Calculations on AlSnTe3 [P-31m, trigonal] (-2% (0001) biaxial strain) with r²SCAN+rVV10 yield a frequency of the lowest Γ-point optical mode (negative values denote imaginary frequencies) of 29.05 cm-1.

Calculations on wurtzite CdS [P63mc] (+1% uniaxial strain along [0001]) with PBEsol on HSE06 bands + SOC yield a 300 K electron mobility averaged over x, y and z of 390.3 cm² V⁻¹ s⁻¹, a μe along the stress axis at 300 K of 393.5 cm² V⁻¹ s⁻¹, a mean electron mobility transverse to the applied stress at 300 K of 388.6 cm² V⁻¹ s⁻¹, a hole mobility μh at 300 K (averaged over directions) of 24.47 cm² V⁻¹ s⁻¹, a μh along the stress axis at 300 K of 18.64 cm² V⁻¹ s⁻¹ and an average hole mobility perpendicular to the stress at 300 K of 27.38 cm² V⁻¹ s⁻¹. Experimentally, unstrained CdS (P63mc) has an electron mobility of 250 cm²/(V s) (295 K). Experimentally, unstrained CdS (wurtzite, P63mc) has a hole mobility of 50 cm²/(V s) (300 K).

With vdW-DF2, we obtain for Cu2HgGeS2Te2 [C2, monoclinic] (+2% (010) biaxial strain) a V/N of 28.0 Å3/atom.

Calculations on Ta2Ti3CN4 [P3m1, trigonal] with PBEsol+DMFT yield a largest lasting magnetic moment of any d shell in the paramagnetic regime of 0.225 μ_B, a maximum instantaneous local moment of a d shell of 1.479 μ_B and a QP mass enhancement of 1.223.

Calculations on YNiB2 [Amm2, orthorhombic] with LAK yield an average DOS within approximately ±0.2 eV of the Fermi level of 0.553 states/eV per atom and an avg. Fermi velocity vF of 2.868 10⁵ m/s.

Calculations on CdGaSbTe [R3m, rhombohedral] (+1.5% (0001) biaxial strain) with B3PW91 yield a computed energy gap of 0.62 eV.

Calculations on RbCaIrH6 [F-43m, cubic] with N12 yield a frequency of the lowest Γ-point optical mode (negative values denote imaginary frequencies) of 88.19 cm-1, a relative permittivity εr (electronic contribution, averaged over directions) of 3.675, a long-wavelength index of refraction (isotropic average) of 1.917 and a birefringence Δn (ne − no) of 0.000.

With LDA, we obtain for Ba2RuZnO6 [Fm-3m, cubic] ([111] axis strained uniaxially by +1%) (remark: not the ground state) an average DOS within approximately ±0.2 eV of the Fermi level of 0.597 states/eV per atom, a spin polarisation near the Fermi level of 65.17 % and a maximum site-projected spin moment of 1.065 μ_B.

With PBEsol, we obtain for ScNb2B6 [P6/mmm] a C33 of 450.6 GPa, a C44 of 260.7 GPa, a VRH Poisson's ratio of 0.161, a longitudinal sound velocity vl (polycrystalline) of 9.957 km/s, an aggregate shear-wave velocity VS of 6.331 km/s and a Debye temperature derived from elastic moduli of 989.3 K.

Calculations on Cs2PbCl3I [I4mm, tetragonal] with LDA (remark: doubtful: it includes the strain energy of another functional's geometry) yield a ΔEf of -1.69 eV/atom.

Calculations on IrInS [Pmn2_1, orthorhombic] with AM05 yield an effective mass of electrons of 0.50 m0.

With WC, we obtain for TaRhNiCu [I-4m2, tetragonal] a ΔEf of -0.35 eV/atom.

Calculations on AgCu3Al4 [Cmmm, orthorhombic] with r²SCAN+SOC yield a ΔEf of -0.11 eV/atom.

Calculations on ordered Ga0.75Al0.25As0.75Sb0.25 [R3m, rhombohedral] with PET-MAD-S 1.6 (machine-learned potential) yield a frequency of the lowest Γ-point optical mode (negative values denote imaginary frequencies) of 45.10 cm-1, a directionally averaged lattice thermal conductivity κL at 300 K of 23.35 W/m-K, a κL perpendicular to c at 300 K of 27.45 W/m-K, a lattice thermal conductivity in the c direction at 300 K of 15.15 W/m-K and an orientation-averaged phonon thermal conductivity at 300 K for isotopically pure material of 23.78 W/m-K.

Calculations on ordered LaCuAl2.5Ga0.5 [Amm2, orthorhombic] with optB88-vdW (remark: doubtful: it includes the strain energy of another functional's geometry) yield a ΔEf of -0.55 eV/atom.

With HSE06, we obtain for hexagonal Gd2O3 [P-3m1] (-1.2% biaxial strain in the (10-10) plane) (remark: without LO-TO splitting) a highest-frequency Γ mode without LO–TO splitting of 485 cm-1. In the lab, unstrained Gd2O3 (Ia-3) shows a highest zone-centre phonon of 569 cm⁻¹ (powder, Raman).

With r²SCAN+rVV10, we obtain for Nb3Pt2 [I4/mmm, tetragonal] a ΔEf of -0.57 eV/atom.

With r²SCAN+D3(BJ), we obtain for Ti2SnN [R3m, rhombohedral] an average DOS within approximately ±0.2 eV of the Fermi level of 0.544 states/eV per atom, an avg. Fermi velocity vF of 3.971 10⁵ m/s, a direction-averaged ωp of 4.569 eV, an intraband plasma frequency ωp (E ∥ ab) of 5.266 eV, a c-axis Drude plasma frequency of 2.678 eV and a mean ρ0 × λ over crystal directions of 12.51 10⁻¹⁶ Ω m².

Calculations on Cd3BeS2Se2 [R3m, rhombohedral] with PBEsol (remark: doubtful) yield a relative permittivity εr (electronic contribution, averaged over directions) of 6.766 and a long-wavelength index of refraction (isotropic average) of 2.601.

With LDA, we obtain for La3In2Ga [P-3m1, trigonal] ([11-20] axis strained uniaxially by -1.5%) an average DOS within approximately ±0.2 eV of the Fermi level of 0.675 states/eV per atom.

Calculations on CaNiF6 [R-3, rhombohedral] ([1-100] axis strained uniaxially by +3%) with LDA yield a V/N of 11.2 Å3/atom.

Calculations on Mg3V2O8 [Cmce, orthorhombic] (+1% (100) biaxial strain) with r²SCAN+rVV10 yield a V/N of 11.0 Å3/atom.

With PBEsol, we obtain for CaPdCuGa [R3m, rhombohedral] a ΔEf of -0.48 eV/atom.

With PBEsol+D3, we obtain for RbPbSbCl6 [P312, trigonal] (remark: doubtful: it relaxed to a cell whose proportions differ from the given one's by over 8%; without LO-TO splitting) a highest-frequency Γ mode without LO–TO splitting of 247 cm-1.

With r2SCAN, we obtain for Ag3In2GaS6 [C2/m, monoclinic] a ΔEf of -0.53 eV/atom.

Calculations on K2HfH6 [P-62m, hexagonal] with PBEsol yield a frequency of the lowest Γ-point optical mode (negative values denote imaginary frequencies) of 85.22 cm-1, a relative permittivity εr (electronic contribution, averaged over directions) of 3.861, a long-wavelength index of refraction (isotropic average) of 1.965 and a birefringence Δn (ne − no) of 0.187.

With r2SCAN, we obtain for RbAuS [Cmcm, orthorhombic] a relative permittivity εr (electronic contribution, averaged over directions) of 4.153 and a long-wavelength index of refraction (isotropic average) of 2.038.

With r2SCAN, we obtain for AlB4N5 [I-4m2, tetragonal] ([110] axis strained uniaxially by -1%) a mean transverse normal strain of 0.233 %.

With r2SCAN, we obtain for RbMnSe2 [I-4m2, tetragonal] a length of lattice vector a of 3.971 Å, a unit-cell parameter c of 14.41 Å, a calculated density of 4.358 g/cm³ and a mean nearest-neighbor separation of 2.728 Å. Measurements on RbMnSe2 (I-4m2) find a = 4.266, c = 14.033 Å (diffraction).

Calculations on ordered PbSnSeTe0.5S0.5 [Cm, monoclinic] ([010] axis strained uniaxially by -1.6%) with PET-OMAD-S (machine-learned potential) (remark: without LO-TO splitting) yield a highest-frequency Γ mode without LO–TO splitting of 167 cm-1.

Calculations on SiTe [Cmc21] with PET-OMAD-S+D3(BJ) (machine-learned potential) (remark: doubtful: it relaxed to a cell whose proportions differ from the given one's by over 8%) yield a V/N of 25.2 Å3/atom.

With r2SCAN, we obtain for ZrRu2Sn [Fm-3m] a V/N of 16.6 Å3/atom.